La2NiFeO6 in No. 12
functional: PBE+U
energy of formation: -2.57 eV/atom

MnTcOBr4 in No. 10
functional: r2SCAN+U+rVV10
remark: the magnetic order is undecided
net moment: 0.59 μB/atom

RbBi3O4Cl2 in No. 38
functional: r2SCAN
volume: 20.7 Å³/atom

K2Pd3Se4 in No. 69, NSP calculation
functional: r2SCAN+rVV10
volume: 25.0 Å³/atom

HoAgSe2 in No. 19
functional: r2SCAN
remark: 4f moments left out
net moment: 0.00 μB/atom

LiIrB in No. 70
functional: r2SCAN
density: 9.49 g/cm³
energy above competing phases: -158 meV/atom
cohesive energy: 5.54 eV/atom
states at Fermi level: 0.09 per eV per atom

K2NaBP2 in No. 12
functional: PBE
volume: 27.6 Å³/atom
experiment: volume = 27.16 Å³/atom (diffraction)

K2NaAs in No. 216
functional: r2SCAN
density: 2.56 g/cm³
energy above competing phases: 54 meV/atom
cohesive energy: 1.87 eV/atom

ThCuGa in P63/mmc
functional: r2SCAN
density: 9.59 g/cm³
states at Fermi level: 0.498 per eV per atom

NbBe in Pm-3m, no spin
functional: r2SCAN
volume: 13.5 Å³/atom

Sc2Mn2Co3Ni in No. 115
functional: r2SCAN
density: 6.67 g/cm³
cohesive energy: 4.44 eV/atom
states at Fermi level: 0.34 per eV per atom

BiMnO3 in R3c
functional: r2SCAN
density: 8.44 g/cm³
cohesive energy: 4.48 eV/atom
states at Fermi level: 0.14 per eV per atom
experiment: BiMnO3 (perovskite): density = 8.43 g/cm³ (from unit-cell volume)

Cd2FeO4 in No. 14
functional: r2SCAN+U
density: 6.96 g/cm³
energy above competing phases: 48 meV/atom

Rb3Na2Os2O11 in No. 1
functional: r2SCAN
volume: 17.2 Å³/atom

CsAuI2Cl in No. 12
functional: PBE
volume: 41.4 Å³/atom

Ca3TlAs in No. 63
functional: r2SCAN
volume: 31.8 Å³/atom